First-principles data

According to LDA, matlockite (PbFCl) (-1.5% (001) biaxial strain) has a calculated E_g^dir of 3.167 eV. Measurements on unstrained PbFCl (P4/nmm) find a band gap of 5.2 eV (single crystal, reflection spectroscopy).
At the HSE03 level, magnesium cadmium oxide (MgCd4O5) (#8) (uniaxial strain ∥ [010]: -1%) shows a calculated E_g^dir of 1.275 eV.
According to GW (G₀W₀@PBEsol), TiSi2GeO8 (#2) (at a pressure of 12 GPa) has a calculated E_g^dir of 4.047 eV.
According to GGA-PBEsol, Sr2SnS4 (Ama2) (-2% uniaxial strain along [100]) has a calculated E_g^dir of 2.456 eV.
According to rev-vdW-DF2, Ge2As2Te5 (#164) (remark: doubtful: the k-points may have missed a band edge, or a crossing of bands) has a calculated E_g^dir of 0.372 eV.
At the PBE0 level, tungsten molybdenum selenide (WMoSe4) (#59) (uniaxial strain ∥ [001]: -1.5%) shows a calculated E_g^dir of 2.296 eV. In the lab, unstrained WMoSe4 (alloy, P63/mmc) shows a smallest direct gap of 1.6 eV (80 K, reflectance).
According to HSE06@PBE, tungsten telluride (WTe2) (#160) has a calculated E_g^dir of 1.510 eV.
At the GW (G₀W₀@PBE) level, diamond cubic Si (Fd-3m) shows a calculated E_g^dir of 3.170 eV. When it is measured, the smallest direct gap is 3.4 eV (300 K).
At the GGA-PBEsol level, InNbO4 (P-4m2) (at 2 GPa) shows a calculated E_g^dir of 2.359 eV.
According to GGA-PBE, a freestanding sheet of magnesium tin oxide (MgSn2O3) (+2% uniaxial strain along the shortest lattice vector) has a calculated E_g^dir of 2.430 eV.
At the GGA-PBEsol level, scandium copper gallium oxide (ScCu2GaO4) (#164) (-3% (0001) biaxial strain) shows a calculated E_g^dir of 1.734 eV.
According to PBE+U+D3(BJ), NaCuH2O2 (#5) has a calculated E_g^dir of 2.868 eV.
At the HSE06+D3(BJ) level, a sheet of SnGeSe4 shows a calculated E_g^dir of 1.015 eV.
At the HSE06 level, potassium sodium chloride (K2Na3Cl5) (#139) shows a calculated E_g^dir of 6.314 eV.
At the LAK level, Na3LiZn2S4 (Imm2) (+2.4% uniaxial strain along [100], other dimensions held) shows a calculated E_g^dir of 2.453 eV.
At the HSE06@PBE level, rock-salt NaCl shows a calculated E_g^dir of 6.477 eV. In experiments on NaCl (Fm-3m), the band gap is 8.5 eV (NaCl structure, approximate value).